First-principles data

A neutral Sb vacancy defect (Vac_Sb) (site 2 of 3) in Cu11 Sb3 (Pm, No. 6) (simulation box of 28 atoms) was studied in HSE06, where its mean density of states in a window of roughly ±0.4 eV centred on E_F equals 0.235 states/eV per atom.

WPt3 (P63/mmc) was studied in r²SCAN, where its calculated density equals 20.83 g/cm³, its nearest-neighbor distance averaged over all atoms equals 2.703 Å, its lattice constant a equals 5.530 Å, its lattice constant c equals 4.630 Å and its average bond length from Pt to its 12 closest atoms equals 2.793 Å.

A neutral H interstitial defect (H_i) in Pb1 Se5 Sn4 (C2/m, No. 12) (supercell size: 30 atoms, reference: pure elements) was studied in r²SCAN, where its defect formation energy equals 1.25 eV.

the Mg1 Pt2 Si2(100) surface (C2/m, No. 12) (slab thickness = 9.9 Å) was studied in r²SCAN, where its work function equals 4.25 eV.

the Co1 Cu1 La1 P2(100) surface (I-4m2, No. 119) (slab thickness = 7.9 Å) was studied in HSE06 (remark: doubtful: it includes the strain energy of another functional's geometry), where its specific surface energy equals 1.13 J m-2.

the Hg2CuTi-type Mn2CoGe(110) surface (slab thickness = 6.0 Å) was studied in PBEsol (remark: doubtful), where its computed band-gap energy equals 0.00 eV.

Ag3 Ca1 Ga3 (P21/m, No. 11) was studied in HSE06 (remark: doubtful: it includes the strain energy of another functional's geometry), where its formation energy equals -0.22 eV atom⁻¹.

the Au2 Ba1 Se4 Si1(001) surface (I222, No. 23) (slab thickness = 4.1 Å) was studied in HSE06, where its specific surface energy equals 0.28 J m-2.

the B1 Cr1 W1(100) surface (Pnma, No. 62) (slab thickness = 8.8 Å) was studied in MACE-MPA-0 (machine-learned potential), where its specific surface energy equals 3.37 J m-2.

the Ag2 Ga1 Ge1 Sr1(100) surface (I4mm, No. 107) (slab thickness = 6.7 Å) was studied in PBEsol, where its work function equals 3.83 eV.

the ordered Mg0.2Cd0.4Zn0.4S(010) surface (Imm2, No. 44) (slab thickness = 7.9 Å) was studied in PBEsol, where its computed band-gap energy equals 2.06 eV.

the Co1 Hf1 Si1(100) surface (P4/nmm, No. 129) (slab thickness = 9.2 Å) was studied in PBEsol, where its mean density of states in a window of roughly ±0.2 eV centred on E_F equals 0.701 states/eV per atom.

Within r²SCAN+rVV10, a neutral Mg vacancy defect (Va_Mg) in Co2 Mg1 V1 (P4/mmm, No. 123) (supercell size: 32 atoms, reference: pure elements) (remark: doubtful: it includes the strain energy of another functional's geometry) is found to have a defect formation energy of 2.84 eV.

A (010) film of Ag1 Au5 Sc6 (around 7 Å thick, {110} surface in the parent cubic setting, substitutional Cu on the outermost Au sites) was studied in mBEEF (remark: doubtful), where its mean density of states in a window of roughly ±0.2 eV centred on E_F equals 0.911 states/eV per atom.

Within LDA, a sheet of Mn1 O8 Pt3 (R-3m, No. 166) (2 layers thick) (remark: not the ground state) is found to have a computed band-gap energy of 0.63 eV.

The (100) surface of In4GaAs2Sb3 (Imm2) (8.9 Å film) was studied in HISS, where its computed band-gap energy equals 1.39 eV.

The (11-20) surface of TlCdCrCl6 (P312) (6.5 Å film) was studied in PBEsol, where its IP equals 6.35 eV.

Se substituting for Cl (site 2 of 2) in TlCdCl3 (Imma) (1 in 18) was studied in PBEsol, where its net μ_spin per cell equals 1 μB and its maximum site-projected spin moment equals 0.435 μB.

Substitutional Zr on the Bi site (Zr_Bi) in Ba2 Bi1 Lu1 O6 (R-3, No. 148) (site fraction 1/4) was studied in r²SCAN, where its lattice constant a equals 6.040 Å, its lattice constant c equals 14.72 Å, its average of the 6 shortest interatomic distances from the doping site equals 2.096 Å and its ΔV_atom/V_atom equals -0.461 %.

Within sX-LDA, the Cd2 Se1 Te2 Zn1(100) surface (Cmc21, No. 36) (slab thickness = 6.6 Å) is found to have a computed smallest valence-to-conduction band gap at the same k-point of 2.204 eV.

Within optB88-vdW, Hf2 Mn1 Rh1 (P4/mmm, No. 123) is found to have a computed band-gap energy of 0.00 eV.

Within PBEsol, a neutral Zr-on-Hf antisite (Zr_Hf) in C1 Hf1 N3 Zr3 (P4mm, No. 99) (supercell size: 32 atoms, reference: pure elements) is found to have a defect formation energy of -0.07 eV.

the ordered Sr0.75Ca0.25S(110) surface (P4/mmm, No. 123) (slab thickness = 14.7 Å) was studied in r²SCAN+D3(BJ)-ATM, where its specific surface energy equals 0.55 J m-2.

A sheet of ordered GeS0.5Se0.5 (Pmc21, No. 26) (3 layers thick) was studied in LDA (remark: doubtful), where its IP equals 4.65 eV. In experiments on GeS0.5Se0.5 (alloy, Pnma), the ionisation energy is 5.6 eV (XPS).